Computed values

Task: estimate the r2SCAN+rVV10 result for ThTeF2 [Pmmn, orthorhombic].
Answer: calculated minimum direct band gap 1.617 eV

Task: estimate the hybrid DFT (HSE06) result for Al7As2Sb5 [R3m, rhombohedral] (under uniaxial strain of +2% in the [11-20] direction).
Answer: calculated minimum direct band gap 0.980 eV, strain energy 3.071 meV/atom and longitudinal stress in uniaxial tension (+) or compression (−) 1.778 GPa

Measurements on AgInTe2 (I-42d) find a smallest direct gap of 1.12 eV (300 K, absorption).
Q: What does HISS give for AgInTe2 [I-42d, tetragonal]?
A: The calculated minimum direct band gap is 1.387 eV.

Q: What does vdW-DF3-opt1 give for ordered Ga0.25Al0.75Sb [Amm2, orthorhombic]?
A: The calculated minimum direct band gap is 0.419 eV.

Q: What does MN12-SX give for SrAgAsO4 [Cmcm, orthorhombic]?
A: The calculated minimum direct band gap is 3.961 eV.

Task: estimate the hybrid DFT (HSE06) result for NbRu2Al [Fm-3m] (+0.8% uniaxial strain along [001]) (remark: doubtful).
Answer: calculated minimum direct band gap 0.531 eV

Task: estimate the DFT (PBEsol) result for P2Te5 [Fdd2, orthorhombic].
Answer: calculated minimum direct band gap 0.636 eV

Task: estimate the DFT (PBEsol) result for LiHfRhGe [F-43m, cubic].
Answer: calculated minimum direct band gap 2.048 eV

Task: estimate the DFT (PBEsol) result for K2MgSiTe4 [I-4, tetragonal].
Answer: calculated minimum direct band gap 1.564 eV

Q: What does hybrid DFT (HSE06) give for ordered Mg0.5Zn0.5Se [R-3m, rhombohedral]?
A: The calculated minimum direct band gap is 1.607 eV.

Q: What does hybrid DFT (HSE06) give for BeCd3Te4 [R3m, rhombohedral]?
A: The calculated minimum direct band gap is 1.845 eV.

Q: What does hybrid DFT (HSE06) give for Ba2LaTaO6 [I4/m, tetragonal]?
A: The calculated minimum direct band gap is 5.231 eV.

Task: estimate the DFT (PBEsol) result for SrO2 [Cmcm, orthorhombic] (uniaxially strained by +2.25% along [001], zero transverse strain).
Answer: calculated minimum direct band gap 2.962 eV

Q: What does TM give for Ag2Au2SnPbO4 [C2, monoclinic]?
A: The calculated minimum direct band gap is 0.606 eV.

Q: What does DFT (r2SCAN) give for CsTiO6Br [P312, trigonal]?
A: The calculated minimum direct band gap is 1.685 eV.

Measurements on TaNO (P21/c) find a smallest direct gap of 2.67 eV (powder, optical).
Q: What does DD-r2SCANH give for beta-TaNO [P21/c]?
A: The calculated minimum direct band gap is 3.463 eV.

When unstrained In2Ge2O7 (C2/m) is measured, the band gap is 4.43 eV.
Q: What does hybrid DFT (HSE06) give for thortveitite-type In2Ge2O7 [C2/m] (+1.5% biaxial strain in the (001) plane)?
A: The calculated minimum direct band gap is 3.749 eV.

Q: What does hybrid DFT (HSE06) give for AlB2N2P [I-4m2, tetragonal] (under uniaxial strain of +3% in the [001] direction)?
A: The calculated minimum direct band gap is 2.289 eV.

Task: estimate the DSH+SOC result for HfTiRuPtSb2 [Cc, monoclinic].
Answer: calculated minimum direct band gap 1.477 eV

Task: estimate the DFT (PBEsol) result for Cu2ZnBr4 [P-42m].
Answer: calculated minimum direct band gap 1.100 eV

Measurements on InP0.4As0.6 (alloy, F-43m) find a band gap of 0.79 eV (film, 77 K, photoluminescence).
Q: What does DFT (r2SCAN) give for ordered InP0.4As0.6 [I-4m2, tetragonal]?
A: The calculated minimum direct band gap is 0.422 eV.

Q: What does evGW@r2SCAN give for In2GaAl2As5 [Imm2, orthorhombic]?
A: The calculated minimum direct band gap is 1.588 eV.

Q: What does HISS give for CdMg3ZnS2Te3 [Cm] (-2.4% biaxial strain in the (001) plane)?
A: The calculated minimum direct band gap is 2.545 eV.

Task: estimate the hybrid DFT (HSE06) result for SnSi5 [P3m1, trigonal] (biaxial ε_∥ = -1.5%, (0001) plane).
Answer: calculated minimum direct band gap 1.241 eV, strain energy 6.507 meV/atom and average in-plane normal stress (+ tensile, − compressive) -3.151 GPa